OsNbSb [F4̄3m, No. 216], neutral Os-on-Sb antisite defect (Os(Sb)), 24-atom cell by MS1 → calculated max. energy gap near EF 0.303 eV, calculated ε(lowest unoccupied) − ε(highest occupied) 0.000 eV
Ga₂In₃P₂Sb₃ [C2, No. 5], Si replacing Ga (Si(Ga)), 1 in 6 by r²SCAN → calculated max. energy gap near EF 0.464 eV, calculated ε(lowest unoccupied) − ε(highest occupied) 0.000 eV
KCrO2 [P63/mmc] by r²SCAN (remark: not the ground state) → calculated max. energy gap near EF 2.304 eV, calculated ε(lowest unoccupied) − ε(highest occupied) 2.304 eV
Ag₃PS₄ (silver thiophosphate) [Pmn2₁, No. 31], Ga replacing Ag (Ga(Ag)) (site 1 of 2), 1 in 12 by GGA-PBEsol → calculated max. energy gap near EF 1.441 eV, calculated ε(lowest unoccupied) − ε(highest occupied) 1.441 eV [experimental value: undoped Ag3PS4 (Pmn21): optical gap = 2.43 eV (at room temperature, by diffuse reflectance)]
AlBNP [Pmc2₁, No. 26], C replacing N (C(N)), 1 in 8 by r²SCAN → calculated max. energy gap near EF 0.510 eV, calculated ε(lowest unoccupied) − ε(highest occupied) 0.000 eV
Rb₂Ti₆O₁₃ (rubidium hexatitanate) [C2/m, No. 12], neutral O vacancy (V(O)) (site 3 of 7), 42-atom cell by RS-DDH → calculated max. energy gap near EF 2.819 eV, calculated ε(lowest unoccupied) − ε(highest occupied) 1.318 eV, total spin moment ms of the cell 2 μB, largest local magnetic moment (spin contribution) 0.506 μB
AlInAsSb [P3m1, No. 156], neutral As-on-In antisite defect (As(In)), 36-atom cell by r²SCANh (remark: doubtful: the step to a band edge, which was taken from another method's bands, may not hold here) → calculated max. energy gap near EF 0.809 eV, calculated ε(lowest unoccupied) − ε(highest occupied) 0.809 eV
beta-silicon nitride, Nb replacing Si (Nb(Si)), 16.7% Nb by r²SCAN-L → calculated max. energy gap near EF 1.366 eV, calculated ε(lowest unoccupied) − ε(highest occupied) 0.000 eV [experimental value: undoped Si3N4 (amorphous): band gap = 5.0 eV (stoichiometric)]